CaMgSi2O6 (C2/c): theory against experiment

### Transverse speed of sound
| source | value | notes |
|---|---|---|
| r2SCAN | 3.92 km/s | calculated |
| measured | 4.39 km/s | diopside |

### Static dielectric constant
| source | value | notes |
|---|---|---|
| r2SCAN | 6.64 | calculated |
| measured | 8.3 | monoclinic C2/c, ceramic, at 8-12 GHz, corrected for porosity |
| measured | 8.02 | diopside, 298 K |
| measured | 8.6 | diopside, at 1 MHz |
| measured | 10 | diopside |

### Highest zone-center phonon (calculated without LO-TO splitting)
| source | value | notes |
|---|---|---|
| r2SCAN | 1039 cm⁻¹ | calculated |
| measured | 1074 cm⁻¹ | powder, FTIR absorption peak |